Calculated properties

revTPSS run on MoW3S7Te, 2D sheet, -2.4% biaxial strain in its plane (remark: doubtful) finished: E_vac − E_CBM = 3.48 eV
optB88-vdW run on trigonal NbWS3Se (No. 156) (remark: without LO-TO splitting) finished: maximum zone-center phonon frequency (no LO-TO splitting) = 408 cm⁻¹
PBEsol run on B1 chromium mononitride (remark: not the ground state) finished: density = 6.581 g/cm^3, average nearest-neighbor distance = 2.027 Å, a-axis length = 4.054 Å, average distance from the Cr site to its 6 nearest neighbors = 2.027 Å; vs experiment: density 6.14 g/cm³ (cubic, theoretical), a = 4.15 Å (cubic rock salt, 300 K)
HSE03 run on trigonal carbon dioxide (No. 152) finished: theoretical energy gap = 8.10 eV
MACE-MPA-0 (machine-learned potential) run on monoclinic Ni2FeMn (No. 12) (remark: not the ground state) finished: volume per atom = 11.4 Å3/atom
PBEsol run on monoclinic PbGeSi4N8 (No. 6) finished: min. optical phonon freq. at Γ (imag. as negative) = 52.71 cm⁻¹
GFN1-xTB (tight binding) run on Nb (Im-3m), at 6 GPa finished: volume per atom = 18.2 Å3/atom; vs experiment: Nb (Im-3m) at ambient pressure: volume 17.98 Å³/atom (diffraction)
MACE-MPA-0+D3(BJ) (machine-learned potential) run on monoclinic ordered Ge0.5Si2.5N4 (No. 6), +1.5% biaxial strain in the (001) plane finished: volume per atom = 10.9 Å3/atom
PBEsol run on YPtSb (F-43m) finished: a-axis length = 6.530 Å, density = 9.679 g/cm^3, average nearest-neighbor distance = 2.828 Å, d_min(Sb–first shell) = 2.828 Å, largest Sb–ligand distance in the first coordination shell = 2.828 Å; vs experiment: a = 6.538 Å (MgAgAs type)
PET-OMat-S (machine-learned potential) run on ScVAlC (P-6m2) finished: C44 = 73.48 GPa
SevenNet-l3i5+D3(BJ) (machine-learned potential) run on langasite-type Sr3Ga3Si2TaO14 finished: GH = 45.47 GPa, Young's modulus E in the Hill approximation = 118.5 GPa, C11 = 146.7 GPa, C12 = 65.32 GPa, C13 = 74.23 GPa, C33 = 189.1 GPa
r2SCAN run on rhombohedral STO (No. 160) finished: volume per atom = 12.0 Å3/atom; vs experiment: SrTiO3 (Pm-3m): volume 11.91 Å³/atom (diffraction)